{"formula": "rhombohedral La1 N1 O4 Th2", "sg": "R3m", "xc": "r2SCAN", "atomic volume [Å³ per atom]": 16}
{"formula": "orthorhombic Cu1 K1 S3 Zr1", "sg": "Cmcm", "xc": "r2SCAN", "density [g/cm3]": 3.71, "E_coh [eV per atom]": 4.71}
{"formula": "Ta5OsSi3", "sg": "P63/mcm", "xc": "r2SCAN", "ΔHf [eV per atom]": -0.3}
{"formula": "tetragonal GaTaO4 (gallium tantalate)", "sg": "I41md", "xc": "HSEsol", "theoretical Eg (direct) [eV]": 4.02, "theoretical band gap with SOC [eV]": 4.01, "density [g/cm3]": 8.20, "decomposition energy ΔEd (compound minus competing phases) [meV/atom]": 41, "measured": "GaTaO4 (P2/c): band gap 4.61 eV (powder, diffuse reflectance)"}